HfRhGe (P-62m): calculated and measured properties

Debye temperature. Calculations give 343 K with r²SCAN. In the lab it is 310 K (single crystal, calorimetric, low-temperature specific heat in 1 T).

Electron-phonon coupling. Calculations give 0.72 with linear response in r²SCAN. In the lab it is 0.49 (single crystal, by McMillan's formula, McMillan formula from measured Tc and Debye temperature).

Lattice constant a. Calculations give 6.54 Å with GGA-PBEsol and 6.569 Å with r²SCAN. Measurements give 6.591 Å (X-ray powder diffraction).